{"formula": "Ga2SiO5", "sg": "Pnnm, #58", "xc": "r²SCAN", "mean atomic volume [Å³ per atom]": 11.6}
{"formula": "Rh2CaSi2", "sg": "I4/mmm, #139", "xc": "r²SCAN", "mean atomic volume [Å³ per atom]": 16.6}
{"formula": "W3TcSi8", "sg": "Cmcm", "xc": "r²SCAN", "mean atomic volume [Å³ per atom]": 13.3}
{"formula": "ThTc3B2", "sg": "P6/mmm", "xc": "r²SCAN", "mean atomic volume [Å³ per atom]": 14.1}
{"formula": "monoclinic thallium gallium diselenide", "case": "treated as non-magnetic", "xc": "r2SCAN+rVV10", "mean atomic volume [Å³ per atom]": 27.8, "measured": "TlGaSe2 (C2/c): volume 28.00 Å³/atom (diffraction)"}
{"formula": "SD-Li2PO2N", "xc": "r²SCAN", "mean atomic volume [Å³ per atom]": 9.5}
{"formula": "BaH2S4", "sg": "P21", "xc": "rev-vdW-DF2", "mean atomic volume [Å³ per atom]": 20.4}
{"formula": "YHf2O5Cl", "sg": "P21/c", "xc": "r2SCAN+rVV10", "mean atomic volume [Å³ per atom]": 13.4}
{"formula": "IrRu3Pt2MgLiO16", "sg": "Imm2, #44", "xc": "r²SCAN", "mean atomic volume [Å³ per atom]": 10.5}
{"formula": "AlCu3Pd6", "sg": "P21/m, #11", "xc": "r²SCAN", "mean atomic volume [Å³ per atom]": 13.8}
{"formula": "FeCo2Al4", "sg": "I4/mmm", "xc": "r²SCAN", "mean atomic volume [Å³ per atom]": 13.1}
{"formula": "ZnPt2Ba3Si3", "sg": "P-62m, #189", "xc": "r²SCAN", "mean atomic volume [Å³ per atom]": 26.1}
{"formula": "Cu3KS2", "sg": "C2/m, #12", "xc": "r²SCAN", "mean atomic volume [Å³ per atom]": 17.8, "measured": "volume 18.23 Å³/atom (diffraction)"}
{"formula": "Zr5Hf3O15", "sg": "P1, #1", "xc": "r²SCAN", "mean atomic volume [Å³ per atom]": 12.1}
{"formula": "Si3AsH6", "sg": "P-3, #147", "xc": "r²SCAN", "mean atomic volume [Å³ per atom]": 24.8}
{"formula": "Al3RbSb2Te2", "sg": "I-4m2, #119", "xc": "r2SCAN+rVV10", "mean atomic volume [Å³ per atom]": 31.9}